Calculated properties

TiSiC2 in P6_3mc, at 12 GPa by GGA-PBE → computed smallest direct gap 0.985 eV
Cu2GaBS4 in I-4 by MACE-MPA-0+D3(BJ) (machine-learned potential) → energy of formation -0.5 eV/atom
Ag2InSn in Cmmm, +1% isotropic strain within the (010) plane by r²SCAN → mean Fermi velocity 11.81 10⁵ m/s, energy relative to the unstrained cell 1.310 meV/atom, mean in-plane stress, positive in tension 0.999 GPa
ordered Ge0.25Si0.75O2 in Pmmm by GGA-PBE (remark: without LO-TO splitting) → top optical phonon 890 cm-1
Pt4SiGe3 in Pm by GGA-PBEsol → energy of formation -0.6 eV/atom
γ-Ge3N4 by r²SCAN+D3(BJ) → mean electronic relative permittivity 6.356, long-wavelength refractive index (mean over directions) 2.521, birefringence (extraordinary less ordinary index) 0.000; vs lab value: refractive index = 2.4 (Brillouin scattering combined with laser ultrasonics)
Bi3Sb in Pm by LDA → volume 33 Å³/atom
NbSnS4 in P3m1, constrained to the TiSnS4 lattice by PBE+D3(BJ) → mean distance to the nearest neighbour 2.524 Å, mean distance from the Nb site to its 6 nearest neighbours 2.506 Å